Calculated properties

DFT (LDA) predicts that 2H delafossite copper indium oxide has a G_Hill of 31.53 GPa, a modulus of elasticity (Hill average) of 88.12 GPa, an elastic stiffness constant C11 of 186.2 GPa, an elastic stiffness constant C12 of 87.95 GPa and an elastic stiffness constant C13 of 117.0 GPa.

DFT-PBEsol predicts that rhombohedral GeSi3 [R-3m] has a G_Hill of 58.38 GPa, a modulus of elasticity (Hill average) of 143.3 GPa, an elastic stiffness constant C11 of 172.9 GPa, an elastic stiffness constant C12 of 49.59 GPa and an elastic stiffness constant C13 of 40.53 GPa.

MACE-MPA-0+D3(BJ) (machine-learned potential) predicts that triclinic Ag2ZnSiSe4 [P1] has a G_Hill of 12.00 GPa, a modulus of elasticity (Hill average) of 32.45 GPa, a Γ-point frequency of the computational cell's topmost phonon branch of 424.7 cm⁻¹, an energy relative to the I-4 ordering of 41.62 meV per atom, a Voigt-Reuss-Hill Poisson ratio ν_VRH of 0.352 and a longitudinal wave velocity of the polycrystalline aggregate of 3.062 km s⁻¹.

PET-OMat-S (machine-learned potential) gives tetragonal Hf2Ti2NbN5 (hafnium titanium niobium nitride) [I4mm] a G_Hill of 126.5 GPa, a modulus of elasticity (Hill average) of 326.8 GPa, an elastic stiffness constant C11 of 456.9 GPa, an elastic stiffness constant C12 of 210.3 GPa, an elastic stiffness constant C13 of 142.3 GPa and an elastic stiffness constant C33 of 451.4 GPa.

PET-MAD-S 1.6+D3(BJ) (machine-learned potential) gives trigonal InGa3Te4 (indium gallium telluride) [P3m1] a G_Hill of 17.32 GPa, a modulus of elasticity (Hill average) of 43.14 GPa, an elastic stiffness constant C11 of 69.73 GPa, an elastic stiffness constant C12 of 19.84 GPa, an elastic stiffness constant C13 of 9.61 GPa and an elastic stiffness constant C33 of 45.35 GPa.

MACE-MPA-0 (machine-learned potential) predicts that rhombohedral B5P3As2 [R3m] has a G_Hill of 93.27 GPa, a modulus of elasticity (Hill average) of 236.2 GPa, an elastic stiffness constant C11 of 309.4 GPa, an elastic stiffness constant C12 of 106.4 GPa, an elastic stiffness constant C13 of 85.19 GPa and an elastic stiffness constant C33 of 344.2 GPa.

GFN1-xTB (tight binding) gives monoclinic InGa5P6 (indium gallium phosphide) [Cm] a G_Hill of 37.85 GPa and a modulus of elasticity (Hill average) of 96.40 GPa.

When AgBr (Fm-3m) is measured, the shear modulus is 8.8 GPa, the Young's modulus is 25.3 GPa, the C11 is 56.1 GPa (NaCl type, single crystal, 300 K, adiabatic), the C12 is 32.8 GPa (rock salt, single crystal) and the C44 is 7.2 GPa (300 K). PBE+D3 predicts that rocksalt silver monobromide [Fm-3m] has a G_Hill of 9.41 GPa, a modulus of elasticity (Hill average) of 26.33 GPa, an elastic stiffness constant C11 of 66.66 GPa, an elastic stiffness constant C12 of 32.15 GPa and an elastic stiffness constant C44 of 6.11 GPa.

DFT-PBEsol predicts that BaPb2S3 [P-3m1] has a G_Hill of 28.85 GPa, a modulus of elasticity (Hill average) of 73.69 GPa, an elastic stiffness constant C11 of 90.63 GPa, an elastic stiffness constant C12 of 29.81 GPa and an elastic stiffness constant C13 of 43.87 GPa.

PET-OMAD-S (machine-learned potential) gives hexagonal Sc3AlN4 (scandium aluminum nitride) [P-6m2] a G_Hill of 78.64 GPa, a modulus of elasticity (Hill average) of 204.6 GPa, a Voigt-Reuss-Hill Poisson ratio ν_VRH of 0.301, a longitudinal wave velocity of the polycrystalline aggregate of 8.696 km s⁻¹, a polycrystalline transverse sound velocity of 4.641 km s⁻¹ and a Debye temperature Θ_D from the average sound velocity of 667.1 K.

PET-OMat-S (machine-learned potential) predicts that YbZn2Sb2 [P-3m1] (on the lattice of YbMg2Sb2) (remark: doubtful: it relaxed to a cell whose proportions differ from the given one's by over 8%) has a G_Hill of 12.20 GPa, a modulus of elasticity (Hill average) of 33.00 GPa, an elastic stiffness constant C11 of 56.59 GPa, an elastic stiffness constant C12 of 44.57 GPa, an elastic stiffness constant C13 of 18.38 GPa and an elastic stiffness constant C33 of 61.83 GPa.

MACE-MPA-0 (machine-learned potential) predicts that rhombohedral Hf2Nb2MoC5 (hafnium niobium molybdenum carbide) [R-3m] has a G_Hill of 175.6 GPa, a modulus of elasticity (Hill average) of 440.9 GPa, an elastic stiffness constant C11 of 510.1 GPa, an elastic stiffness constant C12 of 173.4 GPa, an elastic stiffness constant C13 of 206.3 GPa and an elastic stiffness constant C33 of 518.4 GPa.

PET-OMat-S (machine-learned potential) gives orthorhombic Hf3MoN4 (hafnium molybdenum nitride) [Cmmm] a G_Hill of 116.9 GPa, a modulus of elasticity (Hill average) of 306.8 GPa, a Voigt-Reuss-Hill Poisson ratio ν_VRH of 0.312, a longitudinal wave velocity of the polycrystalline aggregate of 5.822 km s⁻¹, a polycrystalline transverse sound velocity of 3.043 km s⁻¹ and a Debye temperature Θ_D from the average sound velocity of 451.6 K.

GFN1-xTB (tight binding) predicts that orthorhombic Cu2ClI [Pmc21] has a G_Hill of 14.93 GPa and a modulus of elasticity (Hill average) of 41.08 GPa.

PET-OMat-S (machine-learned potential) predicts that orthorhombic Nb-Mo-Ru-Co compound NbMoRuCo [Pmmm] has a G_Hill of 69.96 GPa, a modulus of elasticity (Hill average) of 190.5 GPa, a Voigt-Reuss-Hill Poisson ratio ν_VRH of 0.362, a longitudinal wave velocity of the polycrystalline aggregate of 5.693 km s⁻¹, a polycrystalline transverse sound velocity of 2.650 km s⁻¹ and a Debye temperature Θ_D from the average sound velocity of 364.0 K.

DFT-r2SCAN predicts that tetragonal LaYGa2O6 (lanthanum yttrium gallium oxide) [P4/mmm] has a G_Hill of 113.7 GPa, a modulus of elasticity (Hill average) of 287.7 GPa, an elastic stiffness constant C11 of 353.9 GPa, an elastic stiffness constant C12 of 133.7 GPa and an elastic stiffness constant C13 of 126.4 GPa.

Experimentally, MgO (Fm-3m) has a shear modulus of 131 GPa (periclase, 298 K, VRH aggregate from single-crystal moduli), a Young's modulus of 320 GPa (cubic), a C11 of 289.2 GPa (rock-salt, single crystal, 293 K), a C12 of 93 GPa (periclase, single crystal, 298 K, adiabatic), a C44 of 155.7 GPa (rocksalt, quoted experiment) and a Poisson's ratio of 0.18 (298 K). MACE-MPA-0 (machine-learned potential) predicts that MgO (magnesium monoxide) has a G_Hill of 114.3 GPa, a modulus of elasticity (Hill average) of 272.7 GPa, an elastic stiffness constant C11 of 265.5 GPa, an elastic stiffness constant C12 of 88.88 GPa, an elastic stiffness constant C44 of 135.9 GPa and a Voigt-Reuss-Hill Poisson ratio ν_VRH of 0.193.

As measured, GaAs (F-43m) has a shear modulus of 46.6 GPa, a Young's modulus of 117 GPa, a C11 of 118.8 GPa (single crystal, 300 K), a C12 of 54 GPa (cubic, single crystal, 298 K, adiabatic) and a C44 of 59.6 GPa (zincblende). DFT-PBE predicts that zinc-blende GaAs [F-43m] has a G_Hill of 38.92 GPa, a modulus of elasticity (Hill average) of 95.02 GPa, an elastic stiffness constant C11 of 93.69 GPa, an elastic stiffness constant C12 of 38.22 GPa and an elastic stiffness constant C44 of 48.84 GPa.

MACE-MPA-0 (machine-learned potential) gives rhombohedral YSc2Al2As5 (yttrium scandium aluminum arsenide) [R3m] a G_Hill of 36.55 GPa, a modulus of elasticity (Hill average) of 95.09 GPa, an elastic stiffness constant C11 of 128.8 GPa, an elastic stiffness constant C12 of 50.25 GPa, an elastic stiffness constant C13 of 54.35 GPa and an elastic stiffness constant C33 of 142.6 GPa.

rev-vdW-DF2 gives tetragonal MgPbO2 (magnesium lead oxide) [P4mm] a G_Hill of 15.17 GPa, a modulus of elasticity (Hill average) of 39.41 GPa, an elastic stiffness constant C11 of 113.8 GPa, an elastic stiffness constant C12 of 86.75 GPa and an elastic stiffness constant C13 of 13.75 GPa.

MACE-MPA-0 (machine-learned potential) predicts that MgNi4S6 [R-3] has a G_Hill of 27.57 GPa, a modulus of elasticity (Hill average) of 75.63 GPa, an elastic stiffness constant C11 of 144.4 GPa, an elastic stiffness constant C12 of 80.28 GPa, an elastic stiffness constant C13 of 70.65 GPa and an elastic stiffness constant C33 of 152.9 GPa.

GFN1-xTB (tight binding) gives wurtzite SiGe [P63mc] a G_Hill of 37.86 GPa, a modulus of elasticity (Hill average) of 97.34 GPa, a total-energy difference E − E_P-6m2 of 9.73 meV per atom, a Voigt-Reuss-Hill Poisson ratio ν_VRH of 0.285 and an empirical-model Hv of 5.717 GPa.

DFT-r2SCAN gives orthorhombic In4PAs3 [Amm2] a G_Hill of 30.15 GPa, a modulus of elasticity (Hill average) of 77.52 GPa, a Voigt-Reuss-Hill Poisson ratio ν_VRH of 0.286, an empirical-model Hv of 4.553 GPa and a longitudinal wave velocity of the polycrystalline aggregate of 4.336 km s⁻¹.

PET-OMat-S (machine-learned potential) predicts that tetragonal Ge4C [I-4m2] has a G_Hill of 54.37 GPa, a modulus of elasticity (Hill average) of 134.2 GPa, an elastic stiffness constant C11 of 157.7 GPa, an elastic stiffness constant C12 of 40.99 GPa, an elastic stiffness constant C13 of 56.21 GPa and an elastic stiffness constant C33 of 133.5 GPa.

DFT-PBEsol predicts that cubic SrCaMn2O6 (strontium calcium manganese oxide) [Fm-3m] (remark: not the ground state) has a G_Hill of 110.3 GPa, a modulus of elasticity (Hill average) of 277.5 GPa, an elastic stiffness constant C11 of 334.8 GPa, an elastic stiffness constant C12 of 118.8 GPa, an elastic stiffness constant C44 of 111.9 GPa and a maximum spin magnetic moment on a single atom of 2.573 μB.

DFT-PBEsol predicts that InAlN2 [P4/mmm] has a G_Hill of 136.7 GPa, a modulus of elasticity (Hill average) of 337.4 GPa, an elastic stiffness constant C11 of 421.7 GPa, an elastic stiffness constant C12 of 64.85 GPa and an elastic stiffness constant C13 of 148.2 GPa.

DFT-PBE predicts that trigonal InGaAsSb [P3m1] (on the lattice of InAlAsSb) (remark: doubtful) has a G_Hill of 24.88 GPa, a modulus of elasticity (Hill average) of 63.30 GPa, an elastic stiffness constant C11 of 80.95 GPa, an elastic stiffness constant C12 of 35.00 GPa, an elastic stiffness constant C13 of 20.95 GPa and an elastic stiffness constant C33 of 101.3 GPa.

Experimentally, TiC (Fm-3m) has a shear modulus of 192.9 GPa (isotropic average). Experimentally, TiC (rocksalt, Fm-3m) has a Young's modulus of 430 GPa. RPBE predicts that zincblende titanium(IV) carbide has a G_Hill of 40.88 GPa, a modulus of elasticity (Hill average) of 113.1 GPa, an elastic stiffness constant C11 of 191.0 GPa, an elastic stiffness constant C12 of 146.9 GPa and an elastic stiffness constant C44 of 61.77 GPa.

PET-OMAD-S (machine-learned potential) predicts that trigonal Au-Cu-Sn compound AuCuSn2 [P-3m1] has a G_Hill of 28.28 GPa, a modulus of elasticity (Hill average) of 76.39 GPa, an elastic stiffness constant C11 of 111.4 GPa, an elastic stiffness constant C12 of 72.66 GPa, an elastic stiffness constant C13 of 62.59 GPa and an elastic stiffness constant C33 of 151.9 GPa.

PET-OMat-S (machine-learned potential) predicts that orthorhombic MgSiAs2 (magnesium silicon arsenide) [Pna21] has a G_Hill of 27.40 GPa, a modulus of elasticity (Hill average) of 70.89 GPa, a Voigt-Reuss-Hill Poisson ratio ν_VRH of 0.294, a longitudinal wave velocity of the polycrystalline aggregate of 5.199 km s⁻¹, a polycrystalline transverse sound velocity of 2.811 km s⁻¹ and a Debye temperature Θ_D from the average sound velocity of 322.8 K.

MACE-MPA-0 (machine-learned potential) gives monoclinic WMo2GeSi5 [Cm] a G_Hill of 175.1 GPa, a modulus of elasticity (Hill average) of 425.7 GPa, a Voigt-Reuss-Hill Poisson ratio ν_VRH of 0.216, a longitudinal wave velocity of the polycrystalline aggregate of 7.838 km s⁻¹, a polycrystalline transverse sound velocity of 4.719 km s⁻¹ and a Debye temperature Θ_D from the average sound velocity of 647.5 K.

PET-OMat-S (machine-learned potential) predicts that cubic Eu-Ag compound EuAg3 [Fm-3m] has a G_Hill of 1.03 GPa, a modulus of elasticity (Hill average) of 3.06 GPa, an elastic stiffness constant C11 of 54.24 GPa, an elastic stiffness constant C12 of 48.63 GPa, an elastic stiffness constant C44 of 0.44 GPa and a Voigt-Reuss-Hill Poisson ratio ν_VRH of 0.490.